1. Ga2 S1 Se1 (P3m1, No. 156), two-dimensional (2D) nanosheet, 3 layers thick: HSE06@PBE calculated E_g^dir 2.149 eV
2. Te1 Zn1, (110) surface, 17.5-Å-thick slab: PBE+D3 calculated E_g^dir 1.542 eV; vs measured: bulk Te1 Zn1 (zinc blende, F-43m): band gap = 2.25 eV
3. Mo1 S4 W1 (Pmmn, No. 59), two-dimensional (2D) nanosheet, 1-layer: LDA calculated E_g^dir 1.786 eV; vs measured: bulk Mo0.5W0.5S2 (alloy, 2H, P63/mmc): smallest direct gap = 1.94 eV (80 K, reflectance spectroscopy)
4. Hf1 O4 Zr1 (I4̄m2, No. 119), (100) surface, 8.0-Å-thick slab: GGA-PBEsol calculated E_g^dir 4.232 eV
5. Ge1 Sb2 Te4 (R3m, No. 160), two-dimensional (2D) nanosheet, 1-layer: vdW-DF2 calculated E_g^dir 0.595 eV
6. Mo1 S1 Se1 (P6₃mc, No. 186), two-dimensional (2D) nanosheet, 2 layers thick: HSE06@PBE calculated E_g^dir 1.560 eV
7. alpha-NaAlO2 (R-3m), (11-20) surface, 7.2 Å film: r²SCAN calculated E_g^dir 3.538 eV
8. SrCaBr4 (R-3m): HSE06@PBE calculated E_g^dir 5.597 eV
9. W2Se3S (Cm), sheet, 1 layer: LDA calculated E_g^dir 1.714 eV
10. Mo1 S1 Te1 (P3̄m1, No. 164), two-dimensional (2D) nanosheet, 1-layer: vdW-DF-cx calculated E_g^dir 1.518 eV
11. Ba2 Hf1 O4 (I4/mmm, No. 139), (001) surface, 6.8-Å-thick slab: HSE06@PBE calculated E_g^dir 3.986 eV
12. rock-salt CsBr (Fm3̄m, No. 225), (001) surface, 3.6-Å-thick slab: HSE calculated E_g^dir 5.086 eV; vs measured: bulk CsBr (Pm-3m): band gap = 7.3 eV
13. C1 Ge1 (P6₃/mmc, No. 194), two-dimensional (2D) nanosheet, 5 layers thick: HSE calculated E_g^dir 1.195 eV
14. In3GaP2As2 (Cm), (010) surface, 8.3 Å film: GGA-PBEsol calculated E_g^dir 1.165 eV
15. Mo1 Se4 W1 (Pmmn, No. 59): optB88-vdW calculated E_g^dir 1.208 eV; vs measured: Mo1 Se4 W1 (alloy, P63/mmc): smallest direct gap = 1.56 eV (optical absorption at room temperature)
16. rock-salt PbTe (Fm3̄m, No. 225): GGA-PBE calculated E_g^dir 0.702 eV; vs measured: smallest direct gap = 0.32 eV (rocksalt, 300 K, direct)
17. Cd1 Hg1 S2 (R3m, No. 160): PBE0@PBE calculated E_g^dir 1.595 eV
18. Cd1 Mg1 S1 Se1 (P3m1, No. 156), (112̄0) surface, 6.3-Å-thick slab: GGA-PBEsol calculated E_g^dir 2.410 eV
19. Mg2 O3 Zn1 (P3̄m1, No. 164), (112̄0) surface, 4.5-Å-thick slab: HSE calculated E_g^dir 1.948 eV
20. Al1 B2 Ga1 N4 (P3m1, No. 156): HSE06@PBE calculated E_g^dir 5.091 eV
21. Co1 La1 Si1 (P4/nmm, No. 129), (100) surface, 4.1-Å-thick slab: vdW-DF-C09 (remark: doubtful: the gap is so narrow that the bands may be crossed or inverted) calculated E_g^dir 0.150 eV
22. beta-Si3N4 (P63/m), (0001) surface, 5.8 Å film: r²SCAN+D4 calculated E_g^dir 2.806 eV; vs measured: bulk Si3N4 (cubic spinel, Fd-3m): band gap = 4.8 eV (powder, soft X-ray absorption and emission spectroscopy)
23. Al5 As2 P3 (R3m, No. 160), (112̄0) surface, 7.9-Å-thick slab: r²SCAN calculated E_g^dir 1.771 eV
24. Bi2 Sb2 Se3 Te3 (Cm, No. 8), two-dimensional (2D) nanosheet, 2 layers thick: LDA calculated E_g^dir 0.415 eV
25. Hg1 Se1 Te1 Zn1 (P3m1, No. 156): HSE calculated E_g^dir 0.202 eV
26. rhombohedral Al₄C₃, (112̄0) surface, 6.7-Å-thick slab: HSE calculated E_g^dir 2.488 eV
27. Co1 Cu1 N4 Sr4 (C2/m, No. 12): GGA-PBE (remark: doubtful: the gap is so narrow that the bands may be crossed or inverted) calculated E_g^dir 0.176 eV
28. Al4 As1 P2 Sb1 (Cm, No. 8), (010) surface, 4.1-Å-thick slab: HSE06@PBE calculated E_g^dir 2.762 eV
29. C1 Ge1 Si2 (P3m1, No. 156), (112̄0) surface, 3.5-Å-thick slab: GGA-PBE calculated E_g^dir 0.183 eV
30. Ge1 Se8 Sn3 (P3̄m1, No. 164): r²SCAN+D3(BJ) calculated E_g^dir 0.632 eV
31. Zn5S2Se2Te (Imm2), (100) surface, 8.0 Å film: HSE03 calculated E_g^dir 2.305 eV
32. S1 Se1 Zn2 (R3m, No. 160), (112̄0) surface, 4.0-Å-thick slab: HSE calculated E_g^dir 3.671 eV